At the HSE06 level, K9Ga25As20 in P-43m shows a computed energy band gap of 0.71 eV. At the r2SCAN level, CsLaAu2Bi2 in P63/mmc shows a shear modulus μ of 17 GPa and a modulus of elasticity of 44 GPa. According to r2SCAN, Sn2GeMo3O12 in Pnma has a shear modulus μ of 14 GPa and a modulus of elasticity of 33 GPa. At the a learned potential, on slabs that it relaxed and DFT didn't level, InNb3O6 in P-62m shows a weighted surface energy ⟨γ⟩ from the Wulff construction (slabs optimised with an ML potential, not with DFT) of 0.42 J/m^2, a relative area of the predominant {hkl} family on the equilibrium crystal shape (ECS), from MLIP-optimized slabs without DFT reoptimization of 54 %, a flatness of the equilibrium crystal shape from slabs relaxed with a machine-learning potential rather than DFT of 3.73, a Wulff shape elongation (MLIP-relaxed slabs, no DFT relaxation) of 1 and an equilibrium morphology sphericity (slabs optimised by ML potential, not by DFT) of 0.71. At the r2SCAN level, titanium monoaluminide in C2/m shows an enthalpy of formation of -0.42 eV per atom. When TiAl (P4/mmm) is measured, the formation enthalpy is -70.2 kJ/mol. At the r2SCAN level, MgAlBO4 in P21 shows a computed E_g^dir of 5.64 eV. At the r2SCAN level, the (01-12) face of InGaO3 in R-3 shows a specific surface energy of 1.36 J/m^2. At the r2SCAN level, Y2Hf4Ga3N3 in Cmcm shows a shear modulus μ of 86 GPa and a modulus of elasticity of 214 GPa. According to r2SCAN, LiZn6NbMo16O56 in P1 has a D_calc of 3.43 g/cm^3 and a cohesion energy of 5.34 eV per atom. According to r2SCAN+U, AgCu5Ge5BO18 in P1 has an energy advantage of parallel spin alignment over the best alternative arrangement of -19.8 meV per magnetic atom. At the r2SCAN level, BaIn2O4 in Pnma shows a D_calc of 7.20 g/cm^3, an energy relative to competing phases of -18 meV per atom and a cohesion energy of 4.77 eV per atom. According to r2SCAN, HfSi2N4 in Pnma has an enthalpy of formation of -1.21 eV per atom.